Calculated properties

Formula; Space group; Case; Method; Remark; Result; measured
trigonal B6NP5; P31m; -; PBE; -; V/N 10.7 Å³ per atom; -
TaNb2N3; P-6m2; -; PET-OMat-S (machine-learned potential); -; elastic stiffness constant C44 195.8 GPa; -
rhombohedral ordered HgSe0.4Te0.6; R3m; -; PET-OMat-S (machine-learned potential); -; V/N 34.5 Å³ per atom; -
orthorhombic ordered Ba0.5Ca0.5ZrO3; Pmm2; -; PBEsol; doubtful; hole effective mass mh* harmonically averaged over directions 1.661 m_0; -
half-Heusler PtSbSc; -; -; r2SCAN; -; "hole effective mass mh* harmonically averaged over directions 0.208 m_0; Hill-averaged shear modulus GH 60.48 GPa; isotropic Young's modulus in the Voigt–Reuss–Hill (VRH) scheme 156.1 GPa; elastic stiffness constant C11 191.3 GPa; elastic stiffness constant C12 90.94 GPa"; -
BiSbSeTe2; P21/m; -; PBE+D3; -; formation energy from the elements -0.27 eV/atom; -
hexagonal gallium phosphide; -; uniaxially strained by +0.8% along [11-20]; LDA; -; CBM effective mass 0.17 m_0; GaP (F-43m): electron mass = 0.25 m_e (n-type, cyclotron mass, B along [100], pulsed-field cyclotron resonance)
RhAl3; P-6m2; -; PET-OMat-S (machine-learned potential); without LO-TO splitting; ω_max(Γ) 338 1/cm; -
orthorhombic V2O5 (vanadium(V) oxide); Pmmn; -; LDA; -; "a-axis length 3.526 Å; length of lattice vector b 11.63 Å; c lattice constant 3.964 Å; ρ 3.717 g cm⁻³; mean NN distance 1.689 Å; min. O–1NN distance 1.592 Å"; a = 3.545, b = 11.498, c = 4.345 Å (diffraction, on the paper's own axes), density = 3.35 g/cm³ (orthorhombic, theoretical density)
trigonal As2MgSn; P3m1; -; r2SCAN; -; DOS near EF (about ±0.2 eV) 0.071 states/eV per atom; -
trigonal CsInMo2O8; P-3m1; -; r2SCAN; doubtful; CBM effective mass 3.11 m_0; -
CaGa2S4; Cccm; +0.75% uniaxial strain along [100]; PBEsol; -; "a-axis length 6.014 Å; length of lattice vector b 9.960 Å; c lattice constant 10.02 Å; ρ 3.407 g cm⁻³; mean NN distance 2.371 Å; min. Ca–1NN distance 2.951 Å"; -
trigonal Al2LuO6Y; P-3m1; -; HSE06@PBE; -; calculated direct band gap 5.802 eV; -
L12 NiPt3; -; -; rev-vdW-DF2; -; "elastic stiffness constant C12 207.0 GPa; elastic stiffness constant C44 107.9 GPa; maximum spin magnetic moment on a single atom 0.608 μB; Poisson's ratio (Voigt–Reuss–Hill average) 0.344; longitudinal sound speed in the polycrystalline material 4.426 km/s; polycrystalline transverse sound velocity 2.161 km/s"; -
orthorhombic NbTa2W3; Cmm2; -; PBEsol; -; formation energy from the elements -0.03 eV/atom; -
AlSb; R-3m; at 4 GPa; rSCAN; -; V/N 21.4 Å³ per atom; AlSb (F-43m) at ambient pressure: volume = 28.86 Å³/atom (diffraction)